How well do first-principles methods describe double perovskite Ba2MgTeO6?

### Highest zone-center phonon (calculated without LO-TO splitting)
| source | value | notes |
|---|---|---|
| PET-OMat-S (machine-learned potential) | 677.2 cm⁻¹ | calculated |
| MACE-MPA-0+D3(BJ) (machine-learned potential) | 684.5 cm⁻¹ | calculated |
| DFT (LDA) | 727.9 cm⁻¹ | calculated |
| DFT-PBE | 682.5 cm⁻¹ | calculated |
| PET-OMAD-S (machine-learned potential) | 703.6 cm⁻¹ | calculated |
| MACE-MPA-0 (machine-learned potential) | 663.8 cm⁻¹ | calculated |
| DFT-r2SCAN | 718 cm⁻¹ | calculated |
| DFT-PBEsol | 714.3 cm⁻¹ | calculated |
| SevenNet-l3i5 (machine-learned potential) | 682.1 cm⁻¹ | calculated |
| measured | 724 cm⁻¹ | powder, Raman |